Computed values

| compound | space group | case | functional | remark | result | experiment |
|---|---|---|---|---|---|---|
| Ir7 Ni2 Rh1 | P3m1 | ε_[0001] = -3%, uniaxial | r²SCAN | doubtful: the average over energy may be far from the value at the Fermi level itself, and can even change the other way | DOS within ~0.2 eV of E_F 1.236 states/eV per atom | - |
| Ge3 Se3 Sn1 Te1 | Amm2 | biaxially strained by -1% in the (100) plane | HSE | - | computed energy band gap 0.44 eV | - |
| Al1 Lu1 Si2 | P-3m1 | - | MACE-MPA-0 (machine-learned potential) | - | bulk elastic modulus 90 GPa | - |
| Cs1 Sb1 Sn1 | P63mc | - | MACE-MPA-0 (machine-learned potential) | without LO-TO splitting | highest optical phonon frequency at Γ 140 1/cm | - |
| Ba1 P1 Ru2 Si1 | I4mm | - | PBEsol+DMFT | - | largest screened d-shell local moment in the paramagnetic phase 0.061 μ_B; largest instantaneous d-shell moment m_inst 1.416 μ_B; quasiparticle mass enhancement 1/Z 1.096 | - |
| Sb5Se4 | I4/m | - | GGA-PBEsol | - | DOS within ~0.2 eV of E_F 0.365 states/eV per atom | - |
| Nb3MoC4 | R-3m | - | GGA-PBEsol | - | heat of formation -0.46 eV per atom | - |
| Cs1 Ir1 S2 | P63/mmc | - | HSE | - | cell volume per atom 22.1 A^3/atom | - |
| Ag1 Au1 H6 Rb2 | I4/mmm | - | GGA-PBEsol | - | reciprocal of the direction-averaged inverse hole effective mass 0.292 m_0 | - |
| Ba1 Hf2 O6 Sr1 | R3m | cell parameters taken from BaSrTi2O6 | GGA-PBEsol | - | electron band mass 0.41 m_0 | - |
| 2H delafossite AgAlO2 | - | biaxially strained by +1.2% in the (11-20) plane | PET-OMAD-S (machine-learned potential) | - | strain energy 3.939 meV/atom; avg. in-plane stress (+ = tension) 4.695 GPa | - |
| Cl1 H3 Si1 | Cmc21 | P = 1 GPa | LDA | - | electron band mass 0.74 m_0 | - |
| YSi2 | P6/mmm | +2% uniaxial strain along [0001] | GGA-PBEsol | - | cell volume per atom 18.8 A^3/atom | unstrained YSi2 (P6/mmm): volume 17.53 Å³/atom (diffraction) |
| Ba5 Mg1 | P4/mmm | - | GGA-PBEsol | - | transverse sound velocity v_t of the polycrystalline aggregate 1.287 km/s; Debye temperature from elastic wave velocities 113.6 K | - |
| Cd1 Pb4 S2 Se3 | R-3m | cell parameters taken from Pb4MgS2Se3 | r²SCAN | - | Debye temperature from elastic wave velocities 204.4 K | - |
| Co2 Fe1 Mn1 Pd4 | Pmm2 | cell parameters taken from MnFeCo2Ni4 | GGA-PBEsol | - | net magnetization 1.20 μB per atom | - |
| Pd2 Pt1 Sc4 Zn1 | R-3m | - | HSE | - | computed energy band gap 0.00 eV | - |
| Al1 Cd1 F5 | Immm | - | PET-MAD-S 1.6 (machine-learned potential) | - | heat of formation -3.27 eV per atom | - |
| Rb2LaBiS4 | P2/m | at 1 GPa | GGA-PBEsol | - | transverse sound velocity v_t of the polycrystalline aggregate 2.255 km/s; Debye temperature from elastic wave velocities 245.6 K | - |
| H6 Rb3 Tc1 | Fm-3m | - | r²SCAN+SOC | doubtful: so small a gap may close between the k-points | computed energy band gap 0.10 eV | - |
| Ba2 Ga1 Zn1 | Imm2 | - | HSE12s+SOC | - | mean Fermi speed 3.907 10⁵ m/s | - |
| Ca1 Pb2 Te3 | P-3m1 | - | r²SCAN | - | cell volume per atom 34.3 A^3/atom | - |
| C2 Ir1 U2 | I4/mmm | - | GGA-PBEsol | - | heat of formation -0.29 eV per atom | - |
| Cr3Se4 | R-3 | on the lattice of Mo3Se4 | r²SCAN | - | DOS within ~0.4 eV of E_F 0.632 states/eV per atom | - |
| C7H4NiO2S7 | C2/c | P = 2 GPa | HSE06+D3(BJ) | without LO-TO splitting | highest optical phonon frequency at Γ 3175 1/cm | - |
| Ge4 Ni2 Ta1 Zr1 | P4mm | +3.6% [001]/[100] shear strain | mBEEF | - | DOS within ~0.2 eV of E_F 0.746 states/eV per atom | - |
| Ga4 Ru2 Ta1 Ti1 | P4mm | - | r²SCAN | - | heat of formation -0.29 eV per atom | - |
| NbSn2PtTe8 | P2/m | - | MS1 | doubtful: it includes the strain energy of another functional's geometry | heat of formation -0.21 eV per atom | - |
| Ge1 Se3 Sn1 | P-31m | - | rev-vdW-DF2 | - | reflectance (589 nm) 33.55 %; index of refraction n for 589 nm light 3.238; imaginary refractive index (589 nm) 1.237; index of refraction n for 193 nm light 1.398; imaginary refractive index (193 nm) 2.329 | - |
| Cu1 In1 Mg1 Te3 | Cm | - | GGA-PBEsol | - | lowest optical-branch frequency at the BZ center (negative for an imaginary mode) 41.78 1/cm | - |
| Ge2 In2 O7 | Fd-3m | (111) in-plane biaxial strain of +1.5%, no out-of-plane cell relaxation | PBE0 | - | computed energy band gap 3.55 eV | unstrained Ge2 In2 O7 (C2/m): band gap 4.43 eV |
| Ge4 S1 Se2 Te1 | R3m | - | PET-MAD-S 1.6 (machine-learned potential) | - | bulk elastic modulus 32 GPa | - |